Calculated properties

Calculations on Be3Li2Te4 (P-4m2, no. 115) with HSE yield a calculated minimum direct band gap of 2.34 eV. With r2SCAN+rVV10, from the optical spectrum, we obtain for NaTe3 (P4/nmm, no. 129) a free-carrier plasma frequency ωp of 5.69 eV. Calculations on cesium trifluoride (Cmcm, no. 63) with r²SCAN yield a heat of formation of -1.6 eV atom⁻¹. With r²SCAN, we obtain for ZnIn2Te4 (I-42m) a heat of formation of -0.5 eV atom⁻¹. Calculations on ScOCl (R-3m) with DD-r2SCANH yield a calculated energy gap of 6.4 eV. Calculations on Ni2Po2Cl (R-3m, no. 166) with r²SCAN yield a mean atomic volume of 22 Å³/atom. Calculations on TlKCl2 (P4/mmm, no. 123) with r2SCAN+rVV10 yield a net magnetization of 0.0 μ_B/atom. With r²SCAN, we obtain for PbRh2Y (Fm-3m, no. 225) a mean atomic volume of 19 Å³/atom. With r2SCAN+rVV10, we obtain for wurtsalt ZrZnN2 a principal EFG component Vzz at Zn of -5.80 10²¹ V/m², a Zn quadrupolar asymmetry parameter ηQ of 0.00, a highest ⁶⁷Zn NQR frequency of 5.14 MHz and a ⁶⁷Zn quadrupolar coupling constant (CQ) of 17.12 MHz. Calculations on Tl2Te2Br (I4/mmm, no. 139) with r2SCAN+rVV10 yield a smallest eigenvalue of the plasma frequency tensor of 0.15 eV, an α_sol (flat surface) of 41 %, a plasmonic figure of merit −ε′/ε″ at 633 nm of 0.61, a reflectance at 633 nm of 67 % and a 633 nm reflectivity contrast between light polarizations of 59 points. Calculations on alpha-stannous oxide (P4/nmm, no. 129) with HSE yield a calculated minimum direct band gap of 2.64 eV. In the lab, it shows a smallest direct gap of 2.27 eV. With r2SCAN, fully quasi-harmonic, we obtain for AlTi2B2 (P-6m2, no. 187) a fully quasi-harmonic mean linear thermal expansivity at T = 300 K computed with r2SCAN of 6.6 ppm/°C. Calculations on gallium oxyhydroxide (R3m, no. 160) with r2SCAN+D4, at 0 K, by one route yield a spontaneous polarization Ps of 40.7 μC/cm². Calculations on AuAgRa (P-6m2, no. 187) (wavelength: 633, thickness: 10) with r2SCAN, from the optical spectrum yield a free-carrier plasma frequency ωp of 3.97 eV. Calculations on ZnAs2N4 (Fd-3m, no. 227) (temperature: 300, bands: hse06, carriers: electrons, doping: 19) with strained cells' levels (r2SCAN, without spin-orbit coupling) yield an electron deformation potential of 11.50 eV. With HSE, we obtain for β-silicon nitride a net magnetization of 0.0 μ_B/atom. With r²SCAN, we obtain for Na4P2O7 (P212121, no. 19) a mean atomic volume of 13 Å³/atom. When it is measured, the volume is 13.09 Å³/atom (diffraction). Calculations on Li3NaI4 (Pca21, no. 29) with r2SCAN, for one domain at 0 K yield a magnitude of d33 along [001] of 38.6 pC/N. With r²SCAN, we obtain for TiKF5 (P4/m, no. 83) (remark: without LO-TO splitting) a highest optical phonon frequency at Γ of 620 cm^-1. Calculations on NaRbSO4 (I-4, no. 82) with r2SCAN+rVV10 yield a heat of formation of -2.0 eV atom⁻¹. With rev-vdW-DF2, we obtain for NbBr2F2 (I4/mmm, no. 139) a mean atomic volume of 25 Å³/atom. With r2SCAN+rVV10, we obtain for CdScCsPo3 (Cmcm, no. 63) a heat of formation of -0.9 eV atom⁻¹. With r²SCAN, we obtain for Li2Pt2B (Pbam) a theoretical density of 10.19 g/cm3, a ΔE vs. competing phases of -81 meV atom⁻¹, a cohesive energy (E_coh) of 4.77 eV atom⁻¹ and a total density of states (TDOS) at EF of 0.18 per eV per atom. With r²SCAN, we obtain for RbRhP (P4/nmm) a ħω_p (r²SCAN) of 3.07 eV, a r2SCAN resistivity of a square wire of width 8 nm at 300 K of 32.3 micro-ohm cm, an electrical resistivity due to phonon scattering at 77 K, calculated with Ziman's formula and the r2SCAN functional of 3.12 micro-ohm cm, a r2SCAN phonon-limited TCR at 300 K of 0.38 % per K, a Drude relaxation time at 300 K (r2SCAN) of 21.8 fs and a maximum-to-minimum directional resistivity ratio of 16.64.